DFT results

Task: estimate the r2SCAN+D3(BJ) result for ordered Al₀.₅In₀.₅OCl (Pmm2).
Answer: ΔE_f -2.09 eV per atom

Q: What does DFT-r2SCAN give for MgNa₂SnSSe₃ (Cm) (on the lattice of MgAg2SnSSe3) (remark: without LO-TO splitting)?
A: The highest phonon wavenumber at q = 0 (without LO–TO splitting) is 349 cm-1.

Q: What does evGW0@r2SCAN give for KBO2 (C2/m)?
A: The calculated E_g is 8.32 eV.

Q: What does WC give for Ti₃AlC (Pm3̄m) (+1.2% biaxial strain in the (001) plane) (remark: without LO-TO splitting)?
A: The highest phonon wavenumber at q = 0 (without LO–TO splitting) is 724 cm-1.

Q: What does PET-OMat-S (machine-learned potential) give for In₄Al₂NSbAs₄ (Pm)?
A: The polycrystalline longitudinal sound velocity is 4.224 km/s, the speed of sound (shear waves, polycrystal) is 2.297 km/s and the elastic Debye temperature θ_D is 258.0 K.

Q: What does r2SCAN+rVV10 give for BaCdIn3 (I4mm)?
A: The average DOS within approximately ±0.2 eV of the Fermi level is 0.340 states/eV per atom.

Q: What does DFT (LDA) give for Sn₇Ge₆PbSi₂ (Pm)?
A: The average DOS within approximately ±0.4 eV of the Fermi level is 0.079 states/eV per atom and the formation energy referenced to the Pm phases of Sn₇Ge₆Si₃ and Sn₇Ge₆Pb₃ is 14.00 meV atom⁻¹.

Task: estimate the r2SCAN-L result for TaRh₂Zn (Pmmm).
Answer: ΔE_f -0.54 eV per atom

Task: estimate the HISS result for AgCuIn₄ (P4/mmm).
Answer: average DOS within approximately ±0.4 eV of the Fermi level 0.297 states/eV per atom

In experiments on unstrained RuSn2 (I4/mcm), the volume is 19.37 Å³/atom (diffraction).
Task: estimate the DFT-r2SCAN result for RuSn₂ (I4/mcm) (-2% biaxial strain in the (110) plane).
Answer: V/N 19.1 Å³/atom

Task: estimate the DFT (LDA) result for TaF₄ (I4/mmm) (-3% biaxial strain in the (001) plane).
Answer: wavenumber of the lowest-lying optical phonon at the Brillouin zone centre (negative if imaginary) 132.2 cm-1

Task: estimate the DFT-r2SCAN result for ordered BeHgSe₁.₅Te₀.₅ (R3m).
Answer: ρ 6.686 g/cm³, average nearest-neighbour interatomic distance 2.394 Å, unit-cell parameter a 4.041 Å, c 41.29 Å and avg. NN distance at the Hg site (4 neighbors) 2.697 Å